Computed values

Q: What does OFR2 give for B11 ZrAg?
A: The volume is 19.6 Å³ per atom.
As measured, it has a volume of 19.85 Å³/atom (diffraction).

Task: estimate the HSE06+D3 result for orthorhombic potassium triniobate (Cmcm).
Answer: formation energy -2.66 eV per atom

Q: What does PBE0 give for chalcopyrite zinc germanium diphosphide (I-42d)?
A: The highest phonon at Γ with LO-TO splitting is 415 cm⁻¹.

Q: What does HISS give for LaPO4 (P21/c) (on the r2SCAN structure)?
A: The calculated least direct gap is 8.60 eV.
As measured, it has an optical gap of 8.0 eV (host exciton creation energy near 10 K).

Task: estimate the DFT-HSE06 result for tetragonal tungsten silicide (I4/mmm).
Answer: bulk modulus 243 GPa
In the lab, it shows a bulk modulus of 222 GPa.

Q: What does PBE+D3 give for monoclinic Pt5Se4 (P2_1/c)?
A: The lattice constant a is 6.618 Å, the lattice constant b is 4.620 Å, the lattice constant c is 11.135 Å and the cell angle β is 101.48 degrees.
In experiments on it, a = 6.584, b = 4.602, c = 11.1 Å (single crystal, X-ray diffraction, on the paper's own axes).

Q: What does DFT-HSE06 give for skutterudite rhodium triarsenide?
A: The formation energy is -0.60 eV per atom.

Task: estimate the vdW-DF3-opt2 result for perovskite YTiO3.
Answer: spin moment of Ti 0.62 μB
Measurements on it find an ordered moment of 0.753 μB (for Ti, the component along the 7.6 Å axis, at 2 K, by neutron diffraction, on a powder).

Q: What does DFT-PBEsol give for cubic thorium(IV) oxide (Fm-3m)?
A: The elastic constant C33 is 371 GPa, the elastic constant C44 is 79.0 GPa and the elastic constant C66 is 79.0 GPa.
Experiment gives it a C44 of 79.48 GPa (fluorite, single crystal, 300 K, time-domain Brillouin scattering).

Q: What does optB86b-vdW give for trigonal BaCu2GeS4 (P3_121)?
A: The formation energy is -0.88 eV per atom.

Q: What does r2SCAN0 give for cubic zinc disulfide (Pa-3)?
A: The volume is 17.5 Å³ per atom.

Task: estimate the HSE06, corrected for spin-orbit coupling result for orthorhombic K3Cu3Th2S7 (Cmcm).
Answer: formation energy -1.50 eV per atom

Q: What does r2SCAN0 give for orthorhombic bismuth tetrathiophosphate (Ibca) (on the r2SCAN+rVV10 structure)?
A: The calculated least direct gap is 3.14 eV.

Task: estimate the DFT-PBEsol result for AlB2-type magnesium diboride.
Answer: formation energy -0.13 eV per atom
Measurements on it find a formation enthalpy of -55.66 kJ/mol (calorimetry).

Q: What does revPBE give for cubic Fe2MnSi (Fm-3m) (remark: in its own antiferromagnetic order)?
A: The magnetic moment is 0.00 μB per atom.
As measured, it has a saturation moment per atom of 0.583 μB (L2_1).

Q: What does PBE+D3 give for spinel ferrous chromite (remark: D3 may have made this false)?
A: The volume is 10.3 Å³ per atom.
Experimentally, FeCr2O4 (Fd-3m) has a volume of 10.50 Å³/atom (diffraction).